Computed values

When YCuTe2 [P-3m1] is calculated with DFT-PBEsol (remark: without LO-TO splitting), the top optical phonon is 189 cm⁻¹.

When tungsten dinitride [Fd3̄m] is calculated with DFT (r2SCAN), the volume is 25.8 Å³ per atom. In the lab, WN2 (R-3m) shows a volume of 13.18 Å³/atom (diffraction).

We ran DFT (r2SCAN) on Be6ZnS2Se5 [R3m] and found that its volume is 17.2 Å³ per atom.

When magnesium metavanadate [C2/m] is calculated with DFT (r2SCAN), the lowest optical phonon at the zone centre (negative if imaginary) is 107.0 cm⁻¹, the mean electronic relative permittivity is 3.885 and the long-wavelength refractive index (mean over directions) is 1.971.

We ran DFT (r2SCAN) on CuIn₄AlSe₈ [P4̄2m] (remark: doubtful) and found that its hole mass (harmonic mean over directions) is 1.627 m_e.

We ran BEEF-vdW on RbKAuP [P2₁/m] and found that its lowest optical phonon at the zone centre (negative if imaginary) is 29.49 cm⁻¹.

We ran DFT (r2SCAN) on PbSiGe₂ [Pmm2] (at the lattice parameters of SnSiGe₂) and found that its density of states within about 0.2 eV of the Fermi level is 0.033 states/eV per atom.

When β-NiMn is calculated with LAK, the density of states within about 0.2 eV of the Fermi level is 0.417 states/eV per atom, the mean Fermi velocity is 4.689 10⁵ m/s, the spin polarisation near the Fermi level is -25.44 % and the largest spin moment on one atom is 3.929 μB.